Calculated properties

At the r2SCAN+D3(BJ) level, Br substituting for Te (next to 4 Te and 2 Zr) in ZrTe5 (Cmcm) (1 in 30) shows a lattice constant a of 3.984 Å, a lattice constant b of 14.65 Å, a lattice constant c of 13.84 Å, a mean distance from the doped site to its 6 nearest neighbours of 3.215 Å and a change in volume per atom of -0.226 %.
According to optB88-vdW, SnGe5C2 (P1, triclinic) has a density of states within about 0.4 eV of the Fermi level of 0.047 states/eV per atom.
According to DFT (PBEsol), Bi3SbTe6 (P21/m, monoclinic) has a volume of 34 Å³ per atom.
At the MACE-MPA-0 (machine-learned potential) level, YbAgGe (P-62m, hexagonal) shows a volume of 21 Å³ per atom. In the lab, it shows a volume of 19.81 Å³/atom (diffraction).
At the DFT (r2SCAN) level, oxygen replacing fluorine (O_F) in NiRhF6 (R-3, rhombohedral) (16.7% O) (remark: doubtful: the run may have ended in a false, metastable or unconverged electronic or spin state) shows a net spin moment of the cell of 2 μB.
According to hybrid DFT (HSE06), a neutral Zn vacancy (next to 4 Pd and 4 Zn) in HfPdZn2 (F-43m) (32-atom cell) has a density of states within about 0.4 eV of the Fermi level of 0.332 states/eV per atom.
According to DFT (LDA), the LaC8(10-11) surface (P6/mmm, hexagonal) (9.5 Å film) (remark: doubtful: it includes the strain energy of another functional's geometry) has a surface energy of 1.9 J/m².
According to HSE06+SOC, PrZnSbO (P4/nmm, tetragonal) has a calculated band gap of 0.5 eV.
At the hybrid DFT (HSE06) level, cadmium replacing indium (Cd_In) (site 2 of 2) in Ti2In5 (P4/mbm, tetragonal) (1 in 20) shows a density of states within about 0.4 eV of the Fermi level of 0.513 states/eV per atom.
According to DFT (PBEsol), the (110) surface of Hf2FeCu (Fm-3m) (8.9 Å film) has a net moment of 0.0 μB per atom.
According to r2SCAN+D3(BJ), As2S3 (C2/m, monoclinic) has an energy of formation of -0.2 eV per atom. Experimentally, As2S3 (amorphous) has a formation enthalpy of -66.9 kJ/mol (298.15 K).
At the hybrid DFT (HSE06) level, the (100) surface of TiTa2Nb2 (C2/m) (20.0 Å film) (remark: doubtful: it includes the strain energy of another functional's geometry) shows a surface energy of 2.9 J/m².
According to DFT (r2SCAN), a neutral Mg vacancy (11-fold site) in Mg8ScPt6 (R-3) (30-atom cell, from the pure elements) has a defect formation energy of 2.2 eV.
At the BEEF-vdW level, tantalum replacing magnesium (Ta_Mg) in geikielite (MgTiO3) (1 in 14) (remark: doubtful: it includes the strain energy of another functional's geometry) shows a substitution energy of 2.9 eV.
According to PBEsol+D3(BJ), Pb substituting for Bi (site 2 of 3) in AgBi3O4Br2 (Amm2) (1 in 9) has a net spin moment of the cell of 1 μB and a largest spin moment on one atom of 0.378 μB.
According to optB88-vdW, the Ta8Ni(110) surface (I4/mmm, tetragonal) (20.2 Å film) has a work function of 4.5 eV.
At the DFT (r2SCAN) level, In2GaAl2P3Sb2 (C2, monoclinic) shows a hole mass (harmonic mean over directions) of 0.212 m_e and an energy of mixing from In3Al2P3Sb2 and Ga3Al2P3Sb2 in the Imm2 structure of 1.203 meV/atom.
At the hybrid DFT (HSE06) level, FePt4Zn (P4/mmm) shows a calculated band gap of 0.0 eV.
According to DFT (PBEsol), cadmium replacing sodium (Cd_Na) (5-fold site) in Na2MnP2O7 (P-1, triclinic) (1 in 8) (remark: doubtful: two programs disagree under PBEsol) has a net spin moment of the cell of 19 μB.
According to SG4, the (11-20) surface of YZrB4 (P6/mmm) (9.6 Å film) has a work function of 3.2 eV.
According to hybrid DFT (HSE06), chlorine replacing bromine (Cl_Br) (next to 3 Mn) in a sheet of PbMn2Br6 (1 in 18) has an electron affinity of 3.1 eV.
According to DFT (PBEsol), arsenic replacing silicon (As_Si) in HfMnSi (Pnma, orthorhombic) (25% As) has a lattice constant a of 6.464 Å, a lattice constant b of 3.635 Å, a lattice constant c of 7.526 Å, a mean distance from the doped site to its 9 nearest neighbours of 2.598 Å and a change in volume per atom of 0.924 %.
At the r2SCAN+rVV10 level, selenium replacing bromine (Se_Br) in a sheet of CdMn2Br6 (1 in 24) shows a substitution energy of 2.0 eV.
At the hybrid DFT (HSE06) level, fluorine replacing oxygen (F_O) in Zr6NO (P-31c, trigonal) (1 in 4) shows a substitution energy of 1.8 eV.
At the vdW-DF-cx level, IrCo2Ni (P4/mmm, tetragonal) (remark: doubtful: it includes the strain energy of another functional's geometry) shows an energy of formation of 0.0 eV per atom.
According to rev-vdW-DF2, Sn2ZrS6 (C2/m, monoclinic) has a lattice constant a of 6.365 Å, a lattice constant b of 3.675 Å, a lattice constant c of 17.53 Å, a density of 4.220 g/cm³, a mean distance to the nearest neighbour of 2.584 Å and a mean distance from Zr to its 6 nearest neighbours of 2.570 Å.
According to SG4, AlB2-type NbB2 (P6/mmm) has a density of states within about 0.4 eV of the Fermi level of 0.332 states/eV per atom.
According to MVS, Ta substituting for Co in Heusler TiCo2Al (Fm-3m) (6.25% Ta) has a density of states within about 0.4 eV of the Fermi level of 0.435 states/eV per atom, a spin polarisation near the Fermi level of 35.89 %, a net spin moment of the cell of 9.971 μB and a largest spin moment on one atom of 1.045 μB.
At the SOGGA level, a neutral mercury vacancy (V_Hg) in MgHgS2 (I-42d, tetragonal) (40-atom cell, from the pure elements) (remark: doubtful: it includes the strain energy of another functional's geometry) shows a defect formation energy of 3.5 eV.
At the DFT (PBEsol) level, neutral interstitial hydrogen (H_i) in Ir3PtAl4 (P4/mmm, tetragonal) (32-atom cell, from the pure elements) shows a defect formation energy of 1.2 eV.
According to LDA+U, chromium replacing nickel (Cr_Ni) in NiTa2O6 (P42/mnm, tetragonal) (25% Cr) (remark: doubtful: the moment doesn't fit the electron count, so bands are partly filled on this k-mesh) has a net spin moment of the cell of 9.215 μB and a largest spin moment on one atom of 3.147 μB.
At the mBEEF level, the NaAuI3(100) surface (C2/m, monoclinic) (11.0 Å film) shows an ionization potential of 6.1 eV.